Simulation summary

crystal, space group, system, measured, functional, remark, result
rhombohedral NbKO₃, -, initialized in the R3c phase, "NbKO3 (orthorhombic perovskite, Amm2): formation enthalpy = -1336 kJ/mol (powder, 298 K, oxide melt solution calorimetry with thermochemical cycle)", DFT (PBE), -, E_f -2.56 eV per atom
HfW3C2, P63/mmc, "+2% biaxial strain in the (0001) plane, other dimensions held", -, DFT (PBEsol), -, density of electronic states g(E) within roughly 0.4 eV on either side of the Fermi level 0.772 states/eV per atom; strain energy E_s 18.70 meV per atom; mean in-plane normal stress in the tension-positive convention 11.02 GPa
monoclinic ordered W₀.₂₅Mo₀.₇₅Se₀.₂₅Te₁.₇₅, Pm, -, -, r2SCAN+rVV10, -, unit cell dimension a 6.250 Å; cell parameter along the b axis 3.471 Å; unit-cell parameter c 14.16 Å; density ρ 7.806 g/cm³; avg. NN distance r_NN 2.716 Å; lattice angle β of the conventional cell 91.60 °
cubic ZrO2, Fm-3m, at 2.5 GPa, "ZrO2 (monoclinic, P21/c) at ambient pressure: smallest direct gap = 5.3 eV (electron energy loss spectroscopy)", DFT (PBE), -, calculated lowest direct band-gap energy E_dir 3.774 eV
HgMg2SeTe2, P3m1, +2.4% biaxial strain in the (0001) plane, -, PBE+D3(BJ), -, lowest optical-branch frequency at the BZ center (negative for an imaginary mode) 19.54 1/cm
monoclinic SiHfCN, Cm, -, -, r2SCAN meta-GGA, doubtful, density of electronic states g(E) within roughly 0.2 eV on either side of the Fermi level 0.105 states/eV per atom
monoclinic Hf₂SnZrSi₂O₁₂, C2, "uniaxial ε_[010] = -3%, ε_⊥ = 0", -, DFT (PBE), -, calculated band gap 4.09 eV
trigonal NbMo₃S₅Se₃, P3m1, -, -, optB88-vdW, -, calculated band gap 0.00 eV
tetragonal Ni₃Pd₂Fe, P4mm, -, -, EAM (force field), -, lowest optical-branch frequency at the BZ center (negative for an imaginary mode) 84.67 1/cm
trigonal Ga₃As₂Sb, P3m1, -, -, r2SCAN meta-GGA, doubtful: it includes the strain energy of another functional's geometry, E_f -0.35 eV per atom
trigonal Se, P3₁21, +3% (0001) biaxial strain, unstrained Se (P3121): volume = 26.10 Å³/atom (diffraction), r2SCAN+D3(BJ), -, average volume per atom 27.9 A^3/atom
tetragonal ordered CdS₀.₄Se₀.₂Te₀.₄, I4̄m2, -, -, DFT (PBE), -, E_f -0.54 eV per atom
orthorhombic InCuSe₂, Pmn2₁, -1% (010) biaxial strain, -, DFT (PBE), -, strain energy E_s 1.540 meV per atom; mean in-plane normal stress in the tension-positive convention -0.918 GPa
trigonal MoPtSe₃Te, P3m1, -, -, rev-vdW-DF2, -, average volume per atom 22.2 A^3/atom
NbRuB, P-62m, +3% uniaxial strain along [11-20], -, r2SCAN meta-GGA, -, density of electronic states g(E) within roughly 0.2 eV on either side of the Fermi level 0.626 states/eV per atom
cubic Co₄AlTa, F4̄3m, -, -, DFT (PBE), -, density of electronic states g(E) within roughly 0.2 eV on either side of the Fermi level 1.277 states/eV per atom; spin polarization ratio near the Fermi energy -3.00 %; largest atomic spin magnetic moment 0.193 μB
orthorhombic InTl₂Br₃, Cmmm, -, -, PET-MAD-S 1.6 (machine-learned potential), -, E_f -0.99 eV per atom
hexagonal MoNbTe₄, P6̄m2, -3% strain applied along the [112̄0] axis, -, rVV10, -, density of electronic states g(E) within roughly 0.2 eV on either side of the Fermi level 0.580 states/eV per atom; strain energy E_s 6.816 meV per atom; uniaxial stress σ (positive in tension) -2.522 GPa
RbLiH2O2, Pm, -, -, DFT (PBEsol), -, average volume per atom 13.7 A^3/atom
orthorhombic PbZrSr₂O₆, Pmm2, -, -, SevenNet-0+D3(BJ) (machine-learned potential), -, E_f -2.53 eV per atom
orthorhombic Pt₃Y₂EuGe₃, Imm2, -, -, PBE+U, -, largest atomic spin magnetic moment 6.670 μB
WMo2Ni2, C2/m, -2% uniaxial strain along [100], -, PET-OMat-S (machine-learned potential), -, strain energy E_s 5.430 meV per atom; uniaxial stress σ (positive in tension) -6.388 GPa
cubic AgAl, Pm3̄m, -, -, WC, -, density of electronic states g(E) within roughly 0.2 eV on either side of the Fermi level 0.452 states/eV per atom; average electron speed at the Fermi level 8.581 10⁵ m/s
hexagonal Pd₆AlBBi, P6̄, -1.2% strain applied along the [0001] axis, -, DFT (PBEsol), -, density of electronic states g(E) within roughly 0.2 eV on either side of the Fermi level 0.311 states/eV per atom; strain energy E_s 0.785 meV per atom; uniaxial stress σ (positive in tension) -1.492 GPa